First-principles data

rocksalt scandium nitride in #225 (-1.5% biaxial strain in the (001) plane) was studied in DFT (LDA), where its V/N equals 10.6 Å3/atom. In experiments on unstrained ScN (Fm-3m), the volume is 11.46 Å³/atom (diffraction).
MgZnW$_{2}$O$_{8}$ in #3 was studied in CHGNet 0.3.0 (machine-learned potential), where its V/N equals 11.5 Å3/atom.
Within PET-OMat-S (machine-learned potential), WC-type VN in P-6m2 is found to have a V/N of 8.6 Å3/atom. Experimentally, VN (Fm-3m) has a volume of 8.79 Å³/atom (diffraction).
WMo$_{3}$ in #123 (-0.75% biaxial strain in the (001) plane) was studied in MACE-MPA-0 (machine-learned potential), where its V/N equals 15.6 Å3/atom.
Ta2AuPd in Pmmm was studied in MACE-MPA-0 (machine-learned potential), where its V/N equals 16.9 Å3/atom.
Sr2HfTiO6 in Amm2 was studied in DFT (PBEsol), where its V/N equals 12.9 Å3/atom.
Within DFT (PBE), LuNi$_{6}$Zn$_{6}$ in #191 is found to have a V/N of 13.5 Å3/atom.
Within PET-OMat-S (machine-learned potential), ScMg$_{2}$ in #141 is found to have a V/N of 22.9 Å3/atom.
Within MACE-MPA-0 (machine-learned potential), Ta$_{2}$CN in #44 (Imm2 order with 75% unlike pairs) is found to have a V/N of 11.3 Å3/atom.
Within DFT (LDA), zirconium disulfide in #164 is found to have a V/N of 21.1 Å3/atom.
Hf$_{3}$Zr$_{3}$Al$_{2}$N$_{2}$ in #38 (+3.6% biaxial strain in the (100) plane) was studied in DFT (PBEsol), where its V/N equals 17.5 Å3/atom.
cubic strontium hafnate was studied in DFT (LDA), where its V/N equals 13.4 Å3/atom.